crystal & symmetry & system & experiment & functional & volume [A^3/atom] \\
\hline
orthorhombic NiPtRu$_{2}$ & Cmmm, orthorhombic & under biaxial strain of +2.4% in the (100) plane & - & AM05 & 13.4 \\
tetragonal InSc & P4/mmm, tetragonal & - & - & PBEsol & 21.6 \\
monoclinic Pb$_{4}$SSe$_{2}$Te & Cm, monoclinic & +1% axial strain in the [001] direction & - & r2SCAN & 30.1 \\
trigonal Ba$_{3}$Nb$_{2}$O$_{9}$Sr & P-3m1, trigonal & +3% axial strain in the [11-20] direction & unstrained Ba3Nb2O9Sr (P63/mmc): volume 16.33 Å³/atom (diffraction) & MACE-MPA-0 (machine-learned potential) & 16.6 \\
hexagonal Al$_{4}$Ru & P-6m2, hexagonal & - & - & PBEsol & 15.3 \\
tetragonal AlBaFGe & P4/nmm, tetragonal & - & - & LDA & 20.9 \\
stannite-type Cu$_{2}$GeTe$_{4}$Zn & - & +1.5% axial strain in the [100] direction & - & HSE06 & 27.6 \\
trigonal Al$_{2}$Ga$_{2}$N$_{3}$P & P3m1, trigonal & at 5 GPa & - & PET-OMat-S (machine-learned potential) & 12.7 \\